Calculated properties

Compound, System, Functional, Result, expt.
delafossite PtCoO2, sheared by +3% between the [1-100] and [11-20] axes, optB88-vdW, theoretical band-gap energy 0.0 eV, "unstrained PtCoO2 (delafossite 3R, R-3m): band gap 0 eV (metallic, no gap)"
3R graphite (C), -, optB88-vdW, lowest zone-centre optic mode frequency (negative when imaginary) 843.1 cm⁻¹, -